Formula  Space group  Functional  Remark  E_f [eV per atom]  observed
NbSiCSn  P3m1  PET-MAD-S 1.6 (machine-learned potential)  -  0.72  -
Y6ScInN8  C2/m  PET-OMAD-S (machine-learned potential)  -  -1.63  -
CaCdSnH2  P3m1  GGA-PBE  doubtful: it includes the strain energy of another functional's geometry  -0.16  -
Sn₂GeTe₃S₂Se  P3m1  PBE+D3(BJ)  -  -0.16  -
GaVCGe  P3m1  GGA-PBE  -  0.32  -
TiNiGeSi  Pmn21  revPBE  -  -0.35  -
GaAlAsSb  Pmm2  rev-vdW-DF2  -  -0.24  -
CdBeSeTe  P3m1  GGA-PBE  doubtful: it includes the strain energy of another functional's geometry  -0.33  -
MoAg  Cmmm  GGA-PBEsol  -  0.47  -
CrMnCl₆  R3  rev-vdW-DF2  -  -1.17  -
MgTiS₃  P1  MACE-MPA-0 (machine-learned potential)  -  -1.23  -
Zr₄Ti₃N₇  C2/m  MACE-MPA-0 (machine-learned potential)  -  -1.71  -
La₅AlO₉  R3  MACE-MPA-0 (machine-learned potential)  -  -3.49  -
tetragonal Pt₂Si  -  PET-OMat-S (machine-learned potential)  -  -0.72  formation enthalpy -0.64 eV/atom (298.15 K, calorimetry)
Pb₃ZrTi₂O₉  Cmmm  DFT-LDA  doubtful: it includes the strain energy of another functional's geometry  -2.64  -
CaNTe₃  R-3  r²SCAN+D3(BJ)-ATM  doubtful: it includes the strain energy of another functional's geometry  -0.19  -